Calculations on PaSn in Immm with r²SCAN+rVV10 yield a bulk modulus B0 of 66 GPa.
With r2SCAN meta-GGA, we obtain for Fe4CoB3 in Fmm2 a bulk modulus B0 of 228 GPa.
Calculations on Mn2TiTcO6 in Pc with r²SCAN+U yield a bulk modulus B0 of 193 GPa.
Calculations on Ba3Mg4Hg2Bi6 in C2/m with r2SCAN meta-GGA yield a bulk modulus B0 of 34 GPa.
With r²SCAN+U, we obtain for Li3MnO2F2 in Cc a bulk modulus B0 of 94 GPa.
With r²SCAN+U, we obtain for Fe3ScO6 in C2/c a bulk modulus B0 of 162 GPa.
With r2SCAN meta-GGA, we obtain for BeMnS2 in R3m a bulk modulus B0 of 71 GPa.
Calculations on MoSeS (molybdenum sulfide selenide) in P-3m1 with r²SCAN+rVV10 yield a bulk modulus B0 of 51 GPa.
With r2SCAN meta-GGA, we obtain for Mn2HgGa in P4/mmm a bulk modulus B0 of 84 GPa.
Calculations on LiGa2AsS2 in I-4m2 with r2SCAN meta-GGA yield a bulk modulus B0 of 54 GPa.
Calculations on cubic perovskite cesium germanium iodide with r2SCAN meta-GGA yield a bulk modulus B0 of 21 GPa.
With r2SCAN meta-GGA, we obtain for YMnO4 in I41/amd a bulk modulus B0 of 136 GPa.
Calculations on Mg9Mn6V5O20 in I-4m2 with r²SCAN+U yield a bulk modulus B0 of 170 GPa.
Calculations on VMn in Pm-3m (no spin) with r2SCAN meta-GGA yield a bulk modulus B0 of 261 GPa.
With r2SCAN meta-GGA, we obtain for cobalt chromite spinel a bulk modulus B0 of 201 GPa. Experimentally, it has a bulk modulus of 209 GPa (powder, synchrotron XRD in diamond anvil cell).
With r2SCAN meta-GGA, we obtain for KFeO2 (potassium ferrite) in R3 a bulk modulus B0 of 27 GPa.